Within hybrid DFT (HSE06), a neutral B vacancy (site 1 of 2) in CaAlB3O7 (Cmme) (48-atom cell) is found to have a calculated largest eigenvalue gap in the neighborhood of the Fermi level of 4.741 eV, a calculated energy gap between occupied and unoccupied states of 1.954 eV, a net spin magnetization integrated over the cell of 3 μ_B and a maximum spin magnetic moment on a single atom of 0.541 μ_B. Within r2SCANh, a B_Ga center (site 1 of 3) in In3Ga3PSb5 (#8) (16.7% B-doped) (remark: doubtful: differences from other cells or methods may come from unequal k-meshes, smearings or other settings) is found to have a calculated largest eigenvalue gap in the neighborhood of the Fermi level of 0.744 eV and a calculated energy gap between occupied and unoccupied states of 0.744 eV. A Te_i[0] center in Li2PdTeO6 (#146) (periodic cell with 40 atoms) was studied in hybrid DFT (HSE06), where its calculated largest eigenvalue gap in the neighborhood of the Fermi level equals 1.920 eV and its calculated energy gap between occupied and unoccupied states equals 1.920 eV. Within r2SCAN+rVV10, a Li_Ge center in orthorhombic CuGeO3 (#51) (sublattice concentration 1/6) (remark: not the ground state) is found to have a calculated largest eigenvalue gap in the neighborhood of the Fermi level of 0.290 eV and a calculated energy gap between occupied and unoccupied states of 0.000 eV. Experiment gives undoped CuGeO3 (orthorhombic chain germanate, Pmma) a band gap of 3.5 eV (optical absorption). Within hybrid DFT (HSE06), a Sb_Te center in a sheet of WSTe (sublattice concentration 1/12) (remark: doubtful: the cells may be in different spin or electronic states, so their differences needn't come from the stated change) is found to have a calculated largest eigenvalue gap in the neighborhood of the Fermi level of 1.323 eV and a calculated energy gap between occupied and unoccupied states of 0.000 eV. Within DFT (PBEsol), a Ga_Hg center in MgCdHg2Te4 (#121) (sublattice concentration 1/8) is found to have a calculated largest eigenvalue gap in the neighborhood of the Fermi level of 0.224 eV and a calculated energy gap between occupied and unoccupied states of 0.000 eV. Within HSE06+D3(BJ), As substituting for Se (next to 3 Mo) in WMoS2Se2 (P3m1) (1 in 8) is found to have a calculated largest eigenvalue gap in the neighborhood of the Fermi level of 0.939 eV and a calculated energy gap between occupied and unoccupied states of 0.000 eV. When WMoS2Se2 (alloy, P63/mmc) is measured, the optical gap is 1.74 eV (nanostructure, UV-Vis absorbance). Within HISS, V substituting for Zr in a sheet of ZrS2 (11.1% V) (remark: doubtful) is found to have a calculated largest eigenvalue gap in the neighborhood of the Fermi level of 1.935 eV and a calculated energy gap between occupied and unoccupied states of 1.935 eV. Within DFT (r2SCAN), In2PSb (P1) is found to have a calculated largest eigenvalue gap in the neighborhood of the Fermi level of 0.293 eV and a calculated energy gap between occupied and unoccupied states of 0.293 eV. A V_Ga[0] center in GaAl5P6 (#146) (periodic cell with 48 atoms) was studied in hybrid DFT (HSE06), where its calculated largest eigenvalue gap in the neighborhood of the Fermi level equals 1.516 eV, its calculated energy gap between occupied and unoccupied states equals 0.834 eV, its net spin magnetization integrated over the cell equals 3 μ_B and its maximum spin magnetic moment on a single atom equals 0.387 μ_B. Within HISS, wolframite-type InVO4 is found to have a calculated largest eigenvalue gap in the neighborhood of the Fermi level of 3.701 eV and a calculated energy gap between occupied and unoccupied states of 3.701 eV. Within hybrid DFT (HSE06), a Ge_Te center in sphalerite ZnTe (sublattice concentration 1/16) is found to have a calculated largest eigenvalue gap in the neighborhood of the Fermi level of 1.798 eV and a calculated energy gap between occupied and unoccupied states of 0.000 eV. When undoped ZnTe (F-43m) is measured, the band gap is 2.39 eV (2 K). Within DFT (PBEsol), SiO2 (#229) is found to have a calculated largest eigenvalue gap in the neighborhood of the Fermi level of 5.502 eV and a calculated energy gap between occupied and unoccupied states of 5.502 eV. Experimentally, SiO2 (amorphous, fused silica) has a band gap of 8.9 eV. An As_Bi center in Bi2Pt2O7 pyrochlore (sublattice concentration 1/8) was studied in hybrid DFT (HSE06), where its calculated largest eigenvalue gap in the neighborhood of the Fermi level equals 1.990 eV and its calculated energy gap between occupied and unoccupied states equals 1.990 eV. Within DFT (PBEsol), a neutral F vacancy (4-fold site) in Fr3LuF6 (I4/m) (30-atom cell) is found to have a calculated largest eigenvalue gap in the neighborhood of the Fermi level of 3.887 eV and a calculated energy gap between occupied and unoccupied states of 0.000 eV. A Pt_Mg center in alpha-Mg3N2 (sublattice concentration 1/24) was studied in r2SCAN+D3(BJ) (remark: doubtful), where its calculated largest eigenvalue gap in the neighborhood of the Fermi level equals 0.783 eV. In the lab, undoped Mg3N2 (anti-bixbyite, Ia-3) shows a band gap of 2.8 eV. Cs2PdI2Cl4 (I4/mmm) was studied in mBEEF, where its calculated largest eigenvalue gap in the neighborhood of the Fermi level equals 1.169 eV and its calculated energy gap between occupied and unoccupied states equals 1.169 eV. Within TASK, MgY2Te4 (#141) is found to have a calculated largest eigenvalue gap in the neighborhood of the Fermi level of 1.877 eV and a calculated energy gap between occupied and unoccupied states of 1.877 eV. Within DFT (r2SCAN), a neutral I vacancy (5-fold site) in Li2SnI4 (P-1) (35-atom cell) is found to have a calculated largest eigenvalue gap in the neighborhood of the Fermi level of 0.734 eV and a calculated energy gap between occupied and unoccupied states of 0.645 eV. Within DFT (PBEsol), Zn substituting for Mg in Mg2TeO5 (C2/c) (1 in 12) is found to have a calculated largest eigenvalue gap in the neighborhood of the Fermi level of 2.289 eV and a calculated energy gap between occupied and unoccupied states of 2.289 eV. Ag substituting for Mg (site 2 of 2) in Mg3HgS4 (Pmn21) (1 in 12) was studied in HISS, where its calculated largest eigenvalue gap in the neighborhood of the Fermi level equals 2.422 eV, its calculated energy gap between occupied and unoccupied states equals 0.863 eV, its net spin magnetization integrated over the cell equals 1 μ_B and its maximum spin magnetic moment on a single atom equals 0.263 μ_B. A Se_Mg center (site 2 of 2) in Mg3V2O8 (#64) (sublattice concentration 1/6) was studied in hybrid DFT (HSE06), where its calculated largest eigenvalue gap in the neighborhood of the Fermi level equals 2.181 eV and its calculated energy gap between occupied and unoccupied states equals 2.181 eV. Measurements on undoped Mg3V2O8 (Cmce) find an optical gap of 3.85 eV (fundamental absorption boundary, optical absorption). A neutral Se vacancy in LaAgOSe (P4/nmm) (32-atom cell) was studied in DFT (PBEsol), where its calculated largest eigenvalue gap in the neighborhood of the Fermi level equals 1.313 eV and its calculated energy gap between occupied and unoccupied states equals 1.313 eV. Within hybrid DFT (HSE06), a V_K[0] center in KCuTe (#187) (periodic cell with 24 atoms) is found to have a calculated largest eigenvalue gap in the neighborhood of the Fermi level of 1.605 eV and a calculated energy gap between occupied and unoccupied states of 0.000 eV. Within hybrid DFT (HSE06), a V_O[0] center (site 2 of 4) in Sc2TaNbO8 (#5) (periodic cell with 24 atoms) is found to have a calculated largest eigenvalue gap in the neighborhood of the Fermi level of 3.184 eV and a calculated energy gap between occupied and unoccupied states of 1.611 eV. BeGePAs (#9) was studied in DFT (PBEsol), where its calculated largest eigenvalue gap in the neighborhood of the Fermi level equals 0.576 eV and its calculated energy gap between occupied and unoccupied states equals 0.576 eV. Within rev-vdW-DF2+U, Pb3O4 (#55) is found to have a calculated largest eigenvalue gap in the neighborhood of the Fermi level of 1.041 eV and a calculated energy gap between occupied and unoccupied states of 1.041 eV. Measurements on Pb3O4 (red lead, P42/mbc) find a band gap of 2.14 eV. Ge substituting for Si in MgCu2SiTe4 (I-42m) (1 in 4) was studied in DD-r2SCANH+SOC, where its calculated largest eigenvalue gap in the neighborhood of the Fermi level equals 1.006 eV and its calculated energy gap between occupied and unoccupied states equals 1.006 eV. Al substituting for In (site 1 of 7) in In7GaSe5S3 (P3m1) (4.76% Al) was studied in HSE06+D3, where its calculated largest eigenvalue gap in the neighborhood of the Fermi level equals 1.327 eV and its calculated energy gap between occupied and unoccupied states equals 1.327 eV. A S_Se center in FrLiHgSe2 (#119) (sublattice concentration 1/10) was studied in DFT (r2SCAN), where its calculated largest eigenvalue gap in the neighborhood of the Fermi level equals 1.202 eV and its calculated energy gap between occupied and unoccupied states equals 1.202 eV. Within DD-RSH-CAM, a Sb_P center in LiHAlPO5 (#2) (sublattice concentration 1/4) is found to have a calculated largest eigenvalue gap in the neighborhood of the Fermi level of 8.682 eV and a calculated energy gap between occupied and unoccupied states of 8.682 eV. Within rev-vdW-DF2, a Se_Sn center in Sn6SiO8 (#216) (8.33% Se-doped) (remark: doubtful: the cell's symmetry or starting geometry may have kept it from a lower structure) is found to have a calculated largest eigenvalue gap in the neighborhood of the Fermi level of 1.141 eV and a calculated energy gap between occupied and unoccupied states of 1.141 eV.